Calculated properties

## GeSi3 (space group Imm2), +1.5% biaxial strain in the (010) plane
SevenNet-0 (machine-learned potential) results
lowest optical phonon frequency at Γ (imaginary shown as negative): 93.20 1/cm

## scheelite LaNbO4, biaxial ε∥ = +3%, (001) plane
DFT-PBEsol results
strain energy: 17.72 meV/atom
half-trace of the in-plane stress tensor (compression negative): 6.534 GPa

## monoclinic GeSi3O8 (space group C2)
mBJ results
hole effective mass (harmonic mean over directions): 3.528 m₀

## bct Sn (space group I4/mmm)
DFT-r2SCAN results
density of states N(E) averaged over approximately EF ± 0.2 eV: 0.504 states/eV per atom
⟨vF⟩: 16.47 10⁵ m/s

## orthorhombic MnFePdPt (space group Pmm2)
RPBE results
remark: not the ground state
magnetization M: 1.95 Bohr magnetons per atom

## rhombohedral MgZn4S4Se (space group R3m)
DFT (LDA) results
volume per atom: 19.9 Å3/atom

## tetragonal Sc2AlGaSb4 (space group P4/mmm)
PET-MAD-S 1.6 (machine-learned potential) results
bulk modulus B: 64 GPa

## tetragonal Hf2GeSiO8 (space group I-4)
SevenNet-l3i5 (machine-learned potential) results
polycrystalline shear modulus in the Voigt-Reuss-Hill approximation: 90.07 GPa
VRH-averaged elastic modulus E: 238.5 GPa
elastic stiffness coefficient c11: 385.8 GPa
elastic stiffness coefficient c12: 183.0 GPa
elastic stiffness coefficient c13: 147.5 GPa
elastic stiffness coefficient c33: 318.5 GPa

## cubic Al2CO (space group F-43m)
SevenNet-l3i5+D3(BJ) (machine-learned potential) results
volume per atom: 11.4 Å3/atom

## fluorite HfO2
DFT-PBE results
unit-cell parameter a: 5.096 Å
mass per unit volume: 10.57 g/cm3
average nearest-neighbor distance ⟨dNN⟩: 2.206 Å
experiment: a = 5.11 Å (cubic), density = 10.43 g/cm³ (cubic)

## orthorhombic Sr2ZrTiO6 (space group Pmm2)
DFT-PBEsol results
calculated energy gap: 2.52 eV

## PtNi2 (space group C2/m)
DFT (LDA) results
magnetization M: 0.56 Bohr magnetons per atom

## rhombohedral Ti3C2 (space group R3m)
GFN1-xTB (tight binding) results
volume per atom: 11.6 Å3/atom

## hexagonal LiMg (space group P-6m2), biaxial ε∥ = +1.5%, (10-10) plane
DFT-r2SCAN results
volume per atom: 21.7 Å3/atom

## trigonal Cd3SSeTe (space group P3m1)
MACE-MPA-0 (machine-learned potential) results
elastic stiffness coefficient c44: 11.75 GPa
Hill-averaged Poisson ratio: 0.346
vL (polycrystal): 3.344 km s⁻¹
transverse wave speed cT in a polycrystalline solid: 1.622 km s⁻¹
θD from the mean sound velocity: 172.8 K

## tetragonal YCd4AsO4 (space group P4/mmm)
SevenNet-l3i5 (machine-learned potential) results
elastic stiffness coefficient c44: 21.27 GPa
Hill-averaged Poisson ratio: 0.342
vL (polycrystal): 4.287 km s⁻¹
transverse wave speed cT in a polycrystalline solid: 2.101 km s⁻¹
θD from the mean sound velocity: 271.6 K

## WMoN2 (space group Pmm2), +1.5% biaxial strain in the (010) plane
DFT (LDA) results
density of states at the Fermi energy: 0.554 states/eV per atom
⟨vF⟩: 5.086 10⁵ m/s

## CdI2-type SnSe2
r2SCAN+rVV10 results
volume per atom: 26.3 Å3/atom
experiment: volume = 25.74 Å³/atom (diffraction)

## In2Ga2As3Sb (space group R3m)
rev-vdW-DF2 results
remark: doubtful: it includes the strain energy of another functional's geometry
formation energy: -0.15 eV per atom

## orthorhombic WMo (space group Cmmm), +0.5% uniaxial deformation along [001]
EAM (force field) results
remark: without LO-TO splitting
highest Γ-point phonon frequency: 264 1/cm

## Ga5Al3Se6S2 (space group P3m1), +2% biaxial strain in the (0001) plane, other dimensions held
HSE06@PBE results
calculated energy gap: 1.38 eV

## orthorhombic ScGe (space group Cmcm)
DFT-PBEsol results
density of states N(E) averaged over approximately EF ± 0.2 eV: 0.518 states/eV per atom
⟨vF⟩: 4.397 10⁵ m/s

## trigonal CrTiHfN3 (space group P3m1), -1.2% uniaxial deformation along [0001]
DFT-PBEsol results
average strain perpendicular to the loading direction: 0.319 %

## Pb8S2Se5Te (space group Pm)
DFT-r2SCAN results
remark: doubtful
electron band mass: 0.16 m₀